We ran DFT (PBE) on the (110) surface of β-NiAl (8.2 Å thick) and found that its average nearest-neighbour interatomic distance is 2.454 Å, its slab thickness d between the centres of the outermost atoms is 6.261 Å and its shortest interatomic distance is 2.410 Å. When a (11-20) film of PdAu (slab thickness ca. 7 Å, Miller indices {110} referred to the underlying cubic lattice) is calculated with DFT (PBE), the lattice constant a is 4.936 Å, the lattice constant b is 4.975 Å, the average nearest-neighbour interatomic distance is 2.774 Å and the thickness between the outermost atoms is 5.673 Å. We ran DFT (PBE) on the (100) surface of IrPtO4 in P-421m (4.6 Å film) and found that its electron work function is 6.44 eV. When Sn₂SiGe₃ in P3m1 is calculated with DFT (PBEsol), the formation energy per atom is 0.06 eV atom⁻¹. In experiments on SnSSe (alloy, P-3m1), the band gap is 1.59 eV (nanostructure, diffuse reflectance). We ran HSE06 hybrid DFT on SnSSe in C2/m and found that its calculated E_gap is 1.40 eV. As measured, GaTe (C2/m) has an ionisation energy of 4.95 eV. When a sheet of epsilon-GaTe (3 layers thick) is calculated with HSE06@PBE, the IP is 4.97 eV. We ran DFT (PBE) on Cl substituting for O in Ca4P2O in I4/mmm (1 in 5) and found that its lattice constant a is 4.609 Å, its unit-cell parameter c is 15.10 Å, its average bond length at the dopant site (4 nearest neighbors) is 2.537 Å and its relative change in volume per atom is 4.753 %. We ran SevenNet-0 (machine-learned potential) on the (010) surface of ordered Hg₀.₂₅Zn₀.₇₅S in Cm (9.6 Å thick) and found that its surface energy per unit area is 0.30 J m-2. We ran DFT-LDA on the neutral silicon vacancy (VSi) (site 5 of 8) in Ge₃Si₄ in Cm (supercell of 42 atoms) and found that its average outward movement of the atoms coordinating the defect site is -0.470 Å and its largest atomic shift in the host crystal is 1.162 Å. When the neutral sulfur vacancy (VS) in WS₂ in P6₃/mmc (24-atom supercell, W-rich conditions) is calculated with PBE+D3(BJ), the E_f is 2.04 eV. When the neutral nitrogen vacancy (VN) in wurtzite GaN (supercell of 36 atoms) is calculated with DFT (PBE) (remark: doubtful: the moment doesn't fit the electron count, so bands are partly filled on this k-mesh), the net spin magnetic moment per cell is 0.554 Bohr magnetons and the maximum local spin moment is 0.038 Bohr magnetons. As measured, LiF (Fm-3m) has an electron affinity of 1 eV (nanostructure, 15 nm nanocrystalline film on Si(001), not epitaxial, (e). When the (110) surface of LiF in Fm3̄m (4.3 Å thick) is calculated with PBE+D3(BJ), the electron affinity is 1.19 eV. We ran HSE06 hybrid DFT on Sc₂InN₃ in I4/mmm and found that its calculated direct gap Eg,dir is 1.591 eV. When MoOSe in P2₁3 is calculated with DFT (PBEsol), the lattice constant a is 5.562 Å, the mass per unit volume is 7.370 g/cm^3, the average nearest-neighbour interatomic distance is 2.232 Å and the shortest interatomic distance is 2.057 Å. We ran r2SCAN+D3(BJ)-ATM on nitrogen replacing oxygen (NO) in rutile SnO₂ (substituted fraction x = 1/32) and found that its net spin magnetic moment per cell is 1 Bohr magnetons and its maximum local spin moment is 0.727 Bohr magnetons. We ran SevenNet-l3i5+D3(BJ) (machine-learned potential) on the (112̄0) surface of LaYO₃ in P3m1 (3.8 Å thick) and found that its surface energy per unit area is 1.14 J m-2. We ran DFT (PBE) on the (100) surface of TaVP₂ in Imm2 (8.0 Å thick) and found that its density of states N(E) averaged over approximately EF ± 0.2 eV is 0.827 states/eV per atom. When TiPt₃Si₃Ge in Pm is calculated with DFT (PBEsol), the density of states N(E) averaged over approximately EF ± 0.4 eV is 0.500 states/eV per atom. When PtGe (Pnma) is measured, the volume is 16.14 Å³/atom (diffraction). We ran DFT (PBE) on MnP-type PtGe in Pnma and found that its cell volume per atom is 16.9 Å^3/atom. We ran r2SCAN meta-GGA on the (100) surface of C49 TiSi₂ (3.5 Å thick) and found that its density of states N(E) averaged over approximately EF ± 0.2 eV is 1.047 states/eV per atom. When VHfZrNbO₈ in I4̄ is calculated with AM05 (remark: doubtful: it includes the strain energy of another functional's geometry), the ΔH_mix relative to VHf₂NbO₈ (I4̄) and VZr₂NbO₈ (I4̄) is 0.427 meV/atom. In experiments on the (110) surface of InP (F-43m), the electron affinity is 4.4 eV ((110) face, derived from the photoelectric threshold). We ran DFT-LDA on the (110) surface of zinc-blende InP in F-43m (4.2 Å film) and found that its electron affinity is 3.88 eV. When the neutral arsenic vacancy (VAs) in B1 LaAs (54-atom supercell, As-rich conditions) is calculated with DFT (PBE) (remark: doubtful: it includes the strain energy of another functional's geometry), the E_f is 2.88 eV. When a neutral C interstitial in RuCuAl4 in P4/mmm (24-atom cell) is calculated with DFT-LDA, the density of states N(E) averaged over approximately EF ± 0.4 eV is 0.341 states/eV per atom. When a neutral Ga vacancy (site 1 of 4) in InGa2As3 in P3m1 (36-atom cell) is calculated with r2SCAN meta-GGA, the average outward movement of the atoms coordinating the defect site is -0.095 Å and the largest atomic shift in the host crystal is 0.114 Å. We ran SevenNet-l3i5 (machine-learned potential) on Ni₄Pt₂Si₃ in Amm2 and found that its Debye temperature (elastic) is 279.2 K. When a sheet of VTeSe in P3m1 (1 layer) is calculated with DFT-LDA (remark: doubtful: it includes the strain energy of another functional's geometry), the formation energy per atom is -0.43 eV atom⁻¹. When the neutral aluminum vacancy (VAl) (site 1 of 2) in Sc₃InAl₂Sb₆ in P4mm (supercell of 48 atoms) is calculated with DFT-LDA, the density of states N(E) averaged over approximately EF ± 0.4 eV is 0.456 states/eV per atom. We ran r2SCAN meta-GGA on a neutral C vacancy (next to 6 Ti) in Ti3VSi2C2 in P3m1 (32-atom cell, from the pure elements) and found that its E_f is 2.96 eV. When Rh₂AgCu in P1 is calculated with DFT (PBEsol), the lattice constant a is 2.719 Å, the lattice constant b is 4.610 Å, the unit-cell parameter c is 4.719 Å, the mass per unit volume is 11.28 g/cm^3, the average nearest-neighbour interatomic distance is 2.562 Å and the average distance between Rh and its 12 nearest neighbours is 2.697 Å. When alpha-Sr₂VO₄ is calculated with AM05, the net spin moment is 0.12 Bohr magnetons per atom. We ran DFT-LDA on a sheet of GeSb₂SeTe₃ in R3m (1 layer thick) and found that its calculated direct gap Eg,dir is 0.408 eV.